{"compound": "α-Sn", "space_group": "Fd-3m, no. 227", "system": "+4.5% biaxial strain in the (001) plane", "method": "r²SCAN", "density [g/cm³]": 5.327, "mean distance to the nearest neighbour [Å]": 2.891, "shortest distance from Sn to its first shell of neighbours [Å]": 2.891, "longest distance from Sn to its first shell of neighbours [Å]": 2.891, "strain normal to the (001) plane [%]": -4.334, "experimental value": "unstrained Sn (α, Fd-3m): density = 5769 kg/m³, or 5.769 g/cm³ (293 K)"}
{"compound": "Li8S3O", "space_group": "Pm-3m", "method": "GGA-PBEsol", "density [g/cm³]": 1.762, "mean distance to the nearest neighbour [Å]": 2.239, "lattice constant a [Å]": 5.407, "mean distance from O to its 8 nearest neighbours [Å]": 2.186, "mean distance from S to its 8 nearest neighbours [Å]": 2.397}
{"compound": "blue gold (AuIn2)", "system": "-2% uniaxial strain along [110]", "method": "GGA-PBEsol", "density [g/cm³]": 10.21, "mean distance to the nearest neighbour [Å]": 2.815, "shortest distance from In to its first shell of neighbours [Å]": 2.815, "longest distance from In to its first shell of neighbours [Å]": 2.835, "mean transverse strain [%]": 0.748, "experimental value": "unstrained AuIn2 (Fm-3m): density = 10.3 g/cm³"}
{"compound": "ordered SrSe0.5S0.5", "space_group": "P4/mmm, no. 123", "method": "GGA-PBEsol", "density [g/cm³]": 4.200, "mean distance to the nearest neighbour [Å]": 3.047, "mean distance from S to its 6 nearest neighbours [Å]": 3.047, "mean distance from Se to its 6 nearest neighbours [Å]": 3.047}
{"compound": "Heusler ScPd2Al", "space_group": "Fm-3m, no. 225", "method": "GGA-PBEsol", "density [g/cm³]": 7.542, "mean distance to the nearest neighbour [Å]": 2.731, "lattice constant a [Å]": 6.306, "mean distance from the Pd site to its 8 nearest neighbours [Å]": 2.731}
{"compound": "beta-Mg2Si", "system": "-2.25% uniaxial strain along [110]", "method": "GGA-PBEsol", "density [g/cm³]": 2.046, "mean distance to the nearest neighbour [Å]": 2.706, "shortest distance from Mg to its first shell of neighbours [Å]": 2.706, "longest distance from Mg to its first shell of neighbours [Å]": 2.744, "mean transverse strain [%]": 0.437, "experimental value": "unstrained Mg2Si (antifluorite, Fm-3m): density = 2 g/cm³"}
{"compound": "MgAl7", "space_group": "P-6m2, no. 187", "method": "GGA-PBEsol", "density [g/cm³]": 2.622, "mean distance to the nearest neighbour [Å]": 2.847, "lattice constant a [Å]": 5.777, "lattice constant c [Å]": 4.671, "mean distance from Mg to its 12 nearest neighbours [Å]": 2.892, "mean distance from Al to its 12 nearest neighbours [Å]": 2.878}
{"compound": "TaVMoP3", "space_group": "P-6, no. 174", "method": "GGA-PBEsol", "density [g/cm³]": 8.218, "mean distance to the nearest neighbour [Å]": 2.415, "lattice constant a [Å]": 5.537, "lattice constant c [Å]": 3.201, "mean distance from the V site to its 6 nearest neighbours [Å]": 2.386}
{"compound": "Li4Cl3F", "space_group": "Pm-3m", "method": "GGA-PBEsol", "density [g/cm³]": 2.186, "mean distance to the nearest neighbour [Å]": 2.441, "lattice constant a [Å]": 4.882, "mean distance from Cl to its 6 nearest neighbours [Å]": 2.441, "mean distance from F to its 6 nearest neighbours [Å]": 2.441}
{"compound": "Rb", "space_group": "I4/mmm, no. 139", "method": "GGA-PBEsol", "density [g/cm³]": 1.647, "mean distance to the nearest neighbour [Å]": 4.821, "lattice constant a [Å]": 5.641, "lattice constant c [Å]": 5.417, "shortest distance from Rb to another atom [Å]": 4.821, "experimental value": "Rb (Im-3m): density = 1.525 g/cm³ (273 K)"}
{"compound": "stumpflite (PtSb)", "method": "GGA-PBEsol", "density [g/cm³]": 12.76, "mean distance to the nearest neighbour [Å]": 2.751, "lattice constant a [Å]": 4.173, "lattice constant c [Å]": 5.466, "mean distance from the Pt site to its 8 nearest neighbours [Å]": 2.761, "experimental value": "a = 4.13, c = 5.482 Å (NiAs type)"}
{"compound": "body-centered cubic Nb", "system": "+0.75% biaxial strain in the (001) plane", "method": "GGA-PBEsol", "density [g/cm³]": 8.734, "mean distance to the nearest neighbour [Å]": 2.842, "shortest distance from Nb to its first shell of neighbours [Å]": 2.842, "longest distance from Nb to its first shell of neighbours [Å]": 2.842, "strain normal to the (001) plane [%]": -0.844, "experimental value": "unstrained Nb (Im-3m): density = 8.57 g/cm³ (at STP)"}
{"compound": "Sr2CuO3", "space_group": "Immm", "method": "r²SCAN", "density [g/cm³]": 5.455, "mean distance to the nearest neighbour [Å]": 2.138, "lattice constant a [Å]": 3.516, "lattice constant b [Å]": 3.934, "lattice constant c [Å]": 12.62, "mean distance from the Cu site to its 4 nearest neighbours [Å]": 1.957, "experimental value": "a = 3.496 Å (X-ray powder diffraction, on the paper's own axes)"}
{"compound": "B1 PbSe", "system": "+1.5% uniaxial strain along [001]", "method": "GGA-PBEsol", "density [g/cm³]": 8.283, "mean distance to the nearest neighbour [Å]": 3.045, "shortest distance from Pb to its first shell of neighbours [Å]": 3.045, "longest distance from Pb to its first shell of neighbours [Å]": 3.094, "mean transverse strain [%]": -0.113, "experimental value": "unstrained PbSe (cubic, Fm-3m): density = 8.15 g/cm³"}
{"compound": "B2 ScPt", "method": "GGA-PBEsol", "density [g/cm³]": 11.52, "mean distance to the nearest neighbour [Å]": 2.822, "lattice constant a [Å]": 3.259, "mean distance from the Pt site to its 8 nearest neighbours [Å]": 2.822, "experimental value": "a = 3.27 Å (CsCl type)"}
{"compound": "ordered Al0.25Ga0.75P", "space_group": "P-43m, no. 215", "method": "GGA-PBEsol", "density [g/cm³]": 3.702, "mean distance to the nearest neighbour [Å]": 2.358, "lattice constant a [Å]": 5.446, "mean distance from Al to its 4 nearest neighbours [Å]": 2.361, "mean distance from Ga to its 4 nearest neighbours [Å]": 2.357}
{"compound": "ScAlP2", "space_group": "P3m1, no. 156", "method": "GGA-PBEsol", "density [g/cm³]": 2.423, "mean distance to the nearest neighbour [Å]": 2.412, "lattice constant a [Å]": 4.002, "lattice constant c [Å]": 6.616, "mean distance from the P site to its 4 nearest neighbours [Å]": 2.462}
{"compound": "fluorite CdF2", "space_group": "Fm-3m, no. 225", "system": "+1.5% biaxial strain in the (001) plane", "method": "GGA-PBEsol", "density [g/cm³]": 6.311, "mean distance to the nearest neighbour [Å]": 2.343, "shortest distance from Cd to its first shell of neighbours [Å]": 2.343, "longest distance from Cd to its first shell of neighbours [Å]": 2.343, "strain normal to the (001) plane [%]": -1.129, "experimental value": "unstrained CdF2 (Fm-3m): density = 6.33 g/cm³ (298 K)"}
{"compound": "RuAgCu2", "space_group": "I-4m2, no. 119", "method": "GGA-PBEsol", "density [g/cm³]": 10.46, "mean distance to the nearest neighbour [Å]": 2.646, "lattice constant a [Å]": 3.742, "lattice constant c [Å]": 7.617, "mean distance from the Ru site to its 12 nearest neighbours [Å]": 2.662}
{"compound": "3R-LaCuO2", "method": "GGA-PBEsol", "density [g/cm³]": 5.505, "mean distance to the nearest neighbour [Å]": 1.949, "lattice constant a [Å]": 3.821, "lattice constant c [Å]": 16.77, "mean distance from the La site to its 6 nearest neighbours [Å]": 2.424, "experimental value": "a = 3.833, c = 17.092 Å (delafossite)"}
{"compound": "NaCl-type BaS", "system": "-0.8% biaxial strain in the (110) plane", "method": "GGA-PBEsol", "density [g/cm³]": 4.457, "mean distance to the nearest neighbour [Å]": 3.145, "shortest distance from S to its first shell of neighbours [Å]": 3.145, "longest distance from S to its first shell of neighbours [Å]": 3.168, "strain normal to the (110) plane [%]": 0.609, "experimental value": "unstrained BaS (cubic, Fm-3m): density = 4.3 g/cm³ (293 K)"}
{"compound": "PtAl2", "space_group": "P-3m1, no. 164", "method": "GGA-PBEsol", "density [g/cm³]": 9.019, "mean distance to the nearest neighbour [Å]": 2.601, "lattice constant a [Å]": 2.923, "lattice constant c [Å]": 6.196, "mean distance from the Al site to its 12 nearest neighbours [Å]": 2.813, "experimental value": "PtAl2 (Fm-3m): density = 7.963 g/cm³ (X-ray)"}
{"compound": "rock-salt ZrN", "system": "+3.6% biaxial strain in the (001) plane", "method": "GGA-PBEsol", "density [g/cm³]": 6.999, "mean distance to the nearest neighbour [Å]": 2.245, "shortest distance from N to its first shell of neighbours [Å]": 2.245, "longest distance from N to its first shell of neighbours [Å]": 2.358, "strain normal to the (001) plane [%]": -1.366, "experimental value": "unstrained ZrN (NaCl type, Fm-3m): density = 7.349 g/cm³ (X-ray density)"}
{"compound": "NaSbF6", "space_group": "Fm-3m, no. 225", "system": "-1.5% uniaxial strain along [111]", "method": "r²SCAN", "density [g/cm³]": 3.039, "mean distance to the nearest neighbour [Å]": 1.936}
{"compound": "GaSb-I", "system": "+2% biaxial strain in the (001) plane", "method": "GGA-PBEsol", "density [g/cm³]": 5.465, "mean distance to the nearest neighbour [Å]": 2.664, "shortest distance from Ga to its first shell of neighbours [Å]": 2.664, "longest distance from Ga to its first shell of neighbours [Å]": 2.664, "strain normal to the (001) plane [%]": -1.872, "experimental value": "unstrained GaSb (F-43m): density = 5.62 g/cm³ (298 K)"}
{"compound": "CuWMoAl", "space_group": "F-43m, no. 216", "method": "GGA-PBEsol", "density [g/cm³]": 10.68, "mean distance to the nearest neighbour [Å]": 2.655, "lattice constant a [Å]": 6.130, "mean distance from the Cu site to its 8 nearest neighbours [Å]": 2.655}
{"compound": "CuAlTe2", "space_group": "I-42d, no. 122", "method": "GGA-PBEsol", "density [g/cm³]": 5.334, "mean distance to the nearest neighbour [Å]": 2.574, "lattice constant a [Å]": 6.001, "lattice constant c [Å]": 11.95, "mean distance from the Al site to its 4 nearest neighbours [Å]": 2.639, "experimental value": "density = 5.5 g/cm³ (chalcopyrite), a = 5.976, c = 11.8 Å (chalcopyrite, 298 K)"}
{"compound": "shandite-type Ni3Pb2Se2", "space_group": "R-3m", "method": "GGA-PBEsol", "density [g/cm³]": 9.739, "mean distance to the nearest neighbour [Å]": 2.438, "lattice constant a [Å]": 5.574, "lattice constant c [Å]": 14.23, "mean distance from the Se site to its 3 nearest neighbours [Å]": 2.283, "experimental value": "a = 5.617, c = 14.286 Å (diffraction)"}
{"compound": "marcasite-type RuP2", "space_group": "Pnnm, no. 58", "method": "GGA-PBEsol", "density [g/cm³]": 6.318, "mean distance to the nearest neighbour [Å]": 2.270, "lattice constant a [Å]": 5.102, "lattice constant b [Å]": 5.869, "lattice constant c [Å]": 2.862, "mean distance from the P site to its 4 nearest neighbours [Å]": 2.324, "experimental value": "density = 6.256 g/cm³ (loellingite, 298 K), a = 5.117, b = 5.891, c = 2.871 Å (diffraction, on the paper's own axes)"}
{"compound": "L12 LaPd3", "space_group": "Pm-3m", "method": "GGA-PBEsol", "density [g/cm³]": 10.61, "mean distance to the nearest neighbour [Å]": 2.938, "lattice constant a [Å]": 4.155, "mean distance from Pd to its 12 nearest neighbours [Å]": 2.938, "experimental value": "a = 4.234 Å (diffraction)"}
{"compound": "cubic Li3Sb", "system": "+1.6% uniaxial strain along [110]", "method": "GGA-PBEsol", "density [g/cm³]": 3.434, "mean distance to the nearest neighbour [Å]": 2.809, "shortest distance from Sb to its first shell of neighbours [Å]": 2.808, "longest distance from Sb to its first shell of neighbours [Å]": 2.829, "mean transverse strain [%]": -0.282, "experimental value": "unstrained Li3Sb (β, BiF3 type, Fm-3m): density = 3.34 g/cm³ (X-ray density)"}
{"compound": "Ta2TiB6", "space_group": "R-3m, no. 166", "method": "GGA-PBEsol", "density [g/cm³]": 9.936, "mean distance to the nearest neighbour [Å]": 1.970, "lattice constant a [Å]": 5.315, "lattice constant c [Å]": 9.727, "mean distance from Ti to its 12 nearest neighbours [Å]": 2.398, "mean distance from Ta to its 12 nearest neighbours [Å]": 2.403}